DFT results

AGS in P3m1 | HSE06 hybrid DFT | volume 19.0 Å3/atom [experimental value: AgGaS2 (I-42d): volume 21.30 Å³/atom (diffraction)]
Ga₂Mn₂Si in P3̄m1, alternating spin-up and spin-down (112̄0) planes | DFT (PBEsol) | crystal density 6.663 g/cc | mean nearest-neighbor separation 2.403 Å
C₂H₆N₁₀O₂ in P1̄, under an applied pressure of 4 GPa | DD-RSH-CAM | calculated bandgap 5.71 eV
Ca₂Cs₂AsSb in P4mm | r2SCAN meta-GGA | CBM effective mass 0.34 m₀